1. Cu2CdGeTe2S2 [C2, No. 5], (101) facet: DFT-r2SCAN surface energy 0.4 J/m2
2. Fe6Ge2B [P-62m], double counting: fixed, kelvin: 600: r²SCAN+DMFT at 600 K with a fixed double counting magnetic ions' share of the states at the poorer edge of the gap by DMFT, taken as 0 if there is no gap or a wide band sets it 0.00 %
3. Pd5InSi [P4/mmm, No. 123], (100) facet: DFT-r2SCAN surface energy 1.5 J/m2
4. Ca2RuIrO6 [C2/m]: DFT-r2SCAN largest atomic moment 1.04 μB, magnetisation 0.00 T, lead of parallel spins over the best other order -25 meV per magnetic atom
5. Mn2PdB [Cmcm, No. 63]: DFT-r2SCAN shear modulus 70 GPa, Young's modulus 179 GPa
6. Ba3PbCl4F4 [P4mm, No. 99]: DFT-HSE06 computed least direct gap 6.26 eV, computed band gap with spin-orbit coupling 5.17 eV
7. Mg5Te4Se [P3m1, No. 156]: DFT-HSE06 computed least direct gap 2.71 eV
8. cobalt diarsenide [P2_1/c, No. 14]: DFT-r2SCAN magnetic moment 0.0 μB/atom
9. Ti2NbSi [P4_2/n, No. 86]: DFT-r2SCAN formation energy -0.5 eV/atom
10. Al(SeH)Se [Pm, No. 6]: diffusion Monte Carlo on cohesion (with LDA's fixed nodes, against r²SCAN) correction by diffusion Monte Carlo to the cohesive energy 0.02 eV per atom
11. BaZrN2 [P4/nmm]: diffusion Monte Carlo on cohesion (with LDA's fixed nodes, against r²SCAN) correction by diffusion Monte Carlo to the cohesive energy 0.00 eV per atom
12. TiAlSi [Cmcm]: DFT-r2SCAN volume 15 Å³/atom
13. Mg5Te4S [Immm, No. 71]: derived from diffusion Monte Carlo on cohesion (with LDA's fixed nodes) and from the RPA on formation and cohesion (on r²SCAN's orbitals) shortfall of the RPA's cohesive energy 0.17 eV per atom
14. spinel magnesium cobaltite: DFT-r2SCAN computed band gap 1.8 eV
15. RbBaBr3 [R3c, No. 161]: AFQMC on cohesion (with the RPA's size correction) cohesive energy by AFQMC 3.677 eV per atom, share of the cohesive energy that comes from correlation 23 %
16. ThNi2Ge2 [I4/mmm]: DFT-r2SCAN density 9.81 g/cm³, energy above competing phases 21 meV/atom, cohesive energy 5.32 eV/atom, states at Fermi level 0.50 per eV per atom
17. Ba3Sc2O6 [I4/mmm, No. 139]: DFT-HSE06 computed band gap 3.4 eV
18. LiNb6Cl19 [Pmma]: DFT-HSE06 computed least direct gap 1.68 eV
19. yttrium disulfide [C2/m, No. 12]: r²SCANh energy to give off solid S -0.014 eV per S atom
20. CaCu5-type YCu5 [P6/mmm, No. 191]: revTPSS volume 14 Å³/atom [measured: volume 14.81 Å³/atom (diffraction)]
21. Ti3SbN [Pm-3m, No. 221]: DFT-r2SCAN largest atomic moment 0.57 μB, magnetisation 0.46 T, size of the spin polarisation at Fermi level 7 %, lead of parallel spins over the best other order 22 meV per magnetic atom
22. chromium tetraboride [Im-3m, No. 229], (211) facet, non-spin-polarized: DFT-r2SCAN surface energy 0.0 J/m2
23. L10 CoPt [P4/mmm, No. 123]: r²SCAN with spin-orbit coupling, self-consistent self-consistent anisotropy constant K in r2SCAN 3.99 MJ/m³, self-consistent anisotropy energy per magnetic atom in r2SCAN 0.665 meV
24. Ag2CdSiTe3Se [Cm, No. 8]: G0W0 from r²SCAN least direct gap by G0W0 from r2SCAN 1.25 eV, excess of the least direct gap over the band gap by G0W0 from r2SCAN 0.00 eV
25. BaLu2S4 [Pnma, No. 62]: DFT-r2SCAN formation energy -2.4 eV/atom
26. In2AlPS3 [Cm, No. 8], (10-1) facet: r²SCAN+rVV10 (remark: may be polar) surface energy 0.6 J/m2
27. Ti2Ni3Zn [P-3m1, No. 164], (10-10) facet: DFT-r2SCAN surface energy 2.1 J/m2
28. Ca2GeO4 [Pnma]: G0W0 with the Bethe-Salpeter equation (from r²SCAN) energy of the lowest direct exciton by G0W0 and the Bethe-Salpeter equation 5.92 eV, computed binding energy of the exciton that the optical gap counts 0.72 eV
29. PbZrO4 [I4_1/a, No. 88]: r²SCANh computed least direct gap 2.93 eV, density 8.33 g/cm³, energy above competing phases 47 meV/atom
30. Ag5Hg4P8Cl5 [C2/m]: DFT-r2SCAN computed band gap 1.4 eV
31. Mn3FeAl4 [I4/mmm]: DFT-r2SCAN bulk modulus 104 GPa
32. YFe4B [P6/mmm]: DFT-r2SCAN largest atomic moment 2.80 μB, magnetisation 1.24 T, size of the spin polarisation at Fermi level 6 %, lead of parallel spins over the best other order 24 meV per magnetic atom